First-principles data

r2SCAN meta-GGA predicts that V2AlC MAX phase (P63/mmc) has a shear modulus of 139 GPa and a modulus of elasticity in tension of 333 GPa. In experiments on it, the shear modulus is 116 GPa (polycrystal, ultrasonic speeds of sound) and the Young's modulus is 283 GPa (211 MAX phase).

r2SCAN+rVV10 gives orthorhombic CaH₂(001) on hexagonal BaAgP(101̄2) a work of separation per unit area of 0.847 J/m^2, a shortest interfacial contact distance of 1.84 Å and a dipole potential step across the interface of -0.513 eV.